crystal; space group; case; measured; method; remark; calculated energy band gap [eV]
Cu2HgSnTe2S2; P1; -; -; hybrid DFT (HSE06); -; 0.6
scheelite-type BaWO4; I41/a; -; -; DD-r2SCANH with spin-orbit coupling; -; 7.9
Nd2PdTe3; Pnma; -; -; r2SCAN+rVV10; 4f levels left out; 0.3
Hf24Mo8C32N; P1; treated as non-magnetic; -; DFT (r2SCAN); -; 0.0
Sr2CoN2; I4/mmm; -; -; DFT (r2SCAN); -; 0.7
MgCd7Te8; F-43m; -; -; r2SCAN+rVV10; -; 1.4
Mg4Se3S; R3m; -; -; hybrid DFT (HSE06); -; 3.7
BiS2; C2/m; -; optical gap 1.1 eV (at an unstated temperature, by UV-Vis-NIR spectroscopy); DD-r2SCANH with spin-orbit coupling; -; 1.3
wurtzite MgTe; P63mc; -; band gap 3.49 eV (β, wurtzite, direct); DD-RSH-CAM with spin-orbit coupling; -; 3.8
Nd5AgSe8; I-4; -; -; r2SCAN+rVV10; 4f levels left out; 1.7
BaZn(CO3)F2; P63/m; -; -; hybrid DFT (HSE06); -; 7.2
Ca6Sn2O; Fm-3m; -; -; G0W0 with spin-orbit coupling; -; 0.8
Y4Ga2O9; P21/c; -; -; hybrid DFT (HSE06); -; 5.3
PbSb4Te7; P-3m1; -; -; hybrid DFT (HSE06); -; 0.3
IrSi3P3; P1; -; IrSi3P3 (Cm): smallest direct gap 1.8 eV (powder, diffuse reflectance); hybrid DFT (HSE06); -; 1.5
SrGa2O4; P21/c; -; SrGa2O4 (phase not stated): optical gap 4.7 eV (optical absorption); hybrid DFT (HSE06); -; 4.9